First-principles data

When a Ta dopant on a Ti site (Ta(Ti)) in titanium rhodium silicide (Ti2Rh5Si) (Pbam) (12.5% Ta) is calculated with DFT-r2SCAN, the DOS within ~0.4 eV of EF is 0.361 states/eV per atom.
When Cs3KTa3BiO12 (R-3m) is calculated with DFT-r2SCAN, the formation energy is -2.32 eV/atom.
When an In dopant on a Sn site (In(Sn)) in Zr-Zn-Sn compound Zr5ZnSn3 (P6_3/mcm) (1 in 12) is calculated with rVV10, the DOS within ~0.4 eV of EF is 0.759 states/eV per atom.
We ran vdW-DF2 on the neutral N vacancy (V(N)) (next to 2 Al) in indium aluminum nitride (InAl2N3) (Imm2) (54-atom cell) and found that its total spin magnetic moment of the cell is 1 μ_B and its maximum local spin moment is 0.048 μ_B.
When the neutral Ti vacancy (V(Ti)) (site 1 of 2) in titanium gallium aluminum nitride (Ti4GaAlN2) (P-6m2) (32-atom cell, from the pure elements) is calculated with DFT-PBEsol, the E_f is 3.83 eV.
When the Hf-Ag-Cu compound HfAgCu (P4/mmm) is calculated with DFT-HSE06, the DOS within ~0.4 eV of EF is 0.347 states/eV per atom.
When an In dopant on a Ti site (In(Ti)) (site 2 of 2) in lanthanum titanium oxide (La4Ti3O12) (R-3) (1 in 6) is calculated with DFT-PBEsol, the theoretical widest band gap in the vicinity of the Fermi level is 2.722 eV and the theoretical HOMO-LUMO gap is 0.000 eV. As measured, La4Ti3O12 (R-3) has an optical gap of 3.9 eV (at an unstated temperature, from a diffuse-reflectance Tauc plot, on a powder).
When a (11-20) slab of Mn-Fe compound Mn3Fe4 (R3m) (6.1 Å film) is calculated with DFT-PBEsol (remark: not the ground state; doubtful), the vacuum work function is 4.13 eV.
When Ir3Se2Te4 (C2/m) is calculated with DFT-r2SCAN, the DOS within ~0.2 eV of EF is 0.176 states/eV per atom.
We ran DFT-HSE06 on a Pb dopant on a Bi site (Pb(Bi)) in iron bismuth hafnium oxide (FeBi2HfO6) (P2_1/c) (1 in 8) (remark: doubtful: the result may owe much to the strain of another method's geometry) and found that its theoretical widest band gap in the vicinity of the Fermi level is 1.077 eV and its theoretical HOMO-LUMO gap is 0.721 eV.
When a neutral Pb antisite on the Si site (Pb(Si)) (site 4 of 5) in PbSi5Ge6 (P3m1) (36-atom cell) is calculated with DFT-PBEsol, the DOS within ~0.4 eV of EF is 0.177 states/eV per atom.
We ran PET-MAD-S 1.6 (machine-learned potential) on hafnium platinum selenide (Hf6PtSe2) (P-62m) and found that its minimum optical phonon frequency ω_min at the Γ point (imaginary modes negative) is 62.48 1/cm.
When potassium-site rubidium (3-fold site) in K7NbAs4 (No. 31) (1-in-14 replacement) is calculated with DFT-HSE06, the theoretical widest band gap in the vicinity of the Fermi level is 1.797 eV and the theoretical HOMO-LUMO gap is 1.797 eV. As measured, undoped K7NbAs4 (Pmn21) has a band gap of 1.8 eV.
We ran DFT-r2SCAN on a (010) slab of BiSO3F (P2_1/m) (7.1 Å film) and found that its specific surface energy is 0.25 J/m2.
We ran DFT-PBEsol on the Y-Pd-Ni-In compound YPdNiIn (F-43m) and found that its V/N is 17.7 Å3/atom.
We ran DFT-PBEsol on molybdenum oxide (MoO3) (P1) and found that its theoretical widest band gap in the vicinity of the Fermi level is 1.583 eV and its theoretical HOMO-LUMO gap is 1.583 eV. In experiments on MoO3 (orthorhombic alpha-MoO3, Pnma), the band gap is 3.2 eV.